Compound & Symmetry & System & Method & V/N [Å^3/atom] & expt. \\
\hline
TlScF$_{4}$ (thallium scandium fluoride) & P4/mmm & uniaxial [001] strain of +1% & PET-MAD-S 1.6 (machine-learned potential) & 18.0 & - \\
KSbO3 & R-3 & - & PET-OMAD-S (machine-learned potential) & 15.5 & volume 15.11 Å³/atom (diffraction) \\
Ti$_{7}$NiSi$_{8}$ (titanium nickel silicide) & Cm & at a pressure of 16 GPa & PET-OMat-S (machine-learned potential) & 13.4 & - \\
TaTi$_{4}$C$_{5}$ (tantalum titanium carbide) & R$\bar{3}$m & (0001) in-plane biaxial strain of +1.5% & GFN1-xTB (tight binding) & 9.5 & - \\
SnGe$_{5}$N$_{8}$ & Pm & (001) in-plane biaxial strain of -1.2% & PET-OMat-S (machine-learned potential) & 13.2 & - \\
cubic GeTe & - & - & r2SCAN+rVV10 & 26.3 & volume 27.27 Å³/atom (diffraction) \\
Hf$_{3}$NbO$_{8}$ (hafnium niobium oxide) & P$\bar{4}$m2 & - & PET-OMat-S (machine-learned potential) & 11.2 & - \\
ScInF₆ & P-3m1 & - & SevenNet-l3i5+D3(BJ) (machine-learned potential) & 12.7 & - \\
AlYO3 & P3m1 & - & DFT (PBEsol) & 11.8 & AlYO3 (P63/mmc): volume 12.34 Å³/atom (diffraction) \\
InGaAsSb & Pmm2 & - & SCAN & 28.5 & - \\
Hf6CN5 & C2/m & -1.6% uniaxial strain along [100] & DFT (PBE) & 11.7 & - \\
Sr$_{2}$ZrSnO$_{6}$ (strontium zirconium tin oxide) & Amm2 & at a pressure of 2 GPa & rigid-ion Morse (force field) & 13.8 & - \\